Computed values

* HoCo3B2 in P6/mmm: r2SCAN meta-GGA (remark: 4f moments left out) magnetization M 0.00 μB per atom [experiment: saturation moment per atom = 1.627 μB (magnetization at 4.2 K up to 7 T)]
* AcNi$_{2}$Sn$_{2}$ in P2$_{1}$/m: DFT (PBEsol) magnetization M 0.00 μB per atom
* FeNiPt2 in P4/mmm: r2SCAN with spin-orbit coupling in second variation orbital magnetic moment of the most magnetic atom (r2SCAN) 0.071 μ_B
* LiSn2N3 in Cmc21: r2SCAN meta-GGA formation energy -0.13 eV atom⁻¹
* γ-TeO2 in P212121: HSE06 hybrid DFT calculated direct gap E$_{g}$^dir 4.57 eV, calculated SOC-corrected band gap 4.11 eV, mass density 5.37 g/cm3, energy relative to the most stable decomposition products 6 meV atom⁻¹ [experiment: TeO2 (alpha-TeO2 (paratellurite), P41212): smallest direct gap = 3.79 eV (powder, diffuse reflectance spectroscopy); TeO2 (paratellurite, P41212): density = 6.018 g/cm³ (298 K, X-ray diffraction); TeO2 (α, P41212): optical gap = 3.75 eV]
* Sc3Cr3S7 in R3: r2SCAN meta-GGA maximum atomic magnetic moment μ$_{max}$ 3.46 μ_B, magnetic polarization J 0.57 T, abs(P(E$_{F}$)) 46 %, E(lowest non-FM order) − E(FM) 44 meV per magnetic atom
* CuBr$_{2}$ in P2$_{1}$/c: r2SCAN+D4 magnetization M 0.00 μB per atom
* NaClO$_{4}$ in P3$_{1}$21: DFT (PBE) formation energy -0.55 eV atom⁻¹ [experiment: NaClO4 (Cmcm): formation enthalpy = -383.3 kJ/mol (298.15 K, evaluated thermochemical table)]
* LaZn5 in P6/mmm: r2SCAN meta-GGA formation energy -0.35 eV atom⁻¹ [experiment: formation enthalpy = -188 kJ/mol (give or take 0.039, at 298 K, by solution calorimetry in tin)]
* B$_{4}$O$_{5}$F$_{2}$ in Pna2$_{1}$: the Bethe-Salpeter equation (on r2SCAN's bands) lowest singlet exciton binding energy from the Bethe–Salpeter equation 1.380 eV, splitting between the lowest singlet and the lowest bright exciton 116 meV, energy spacing from the lowest singlet exciton (S$_{1}$) to the first nondark one 116 meV, total oscillator strength per unit volume of the lowest-energy bright exciton 0.64 per nm³, oscillator strength f of the lowest-energy bright exciton, maximized over light polarization 1.9 per nm³, ΔE$_{ST}$ 176.5 meV
* Ca$_{3}$YMg$_{4}$ in Im-3m, no spin: DFT (PBE) modulus of rigidity 15 GPa, elastic modulus 39 GPa
* LiTiF4 in I41md: r2SCAN+rVV10 magnetization M 0.17 μB per atom
* IrPS in Pca2$_{1}$: r2SCAN meta-GGA V/N 15.2 Å^3/atom
* Cs2Ca2BrCl5 in Amm2: r2SCAN+rVV10 magnetization M 0.00 μB per atom
* RbBeH$_{3}$ perovskite: r2SCAN meta-GGA calculated direct gap E$_{g}$^dir 3.85 eV
* BaLaCuTe$_{3}$ in Cmcm: r2SCAN+rVV10 magnetization M 0.00 μB per atom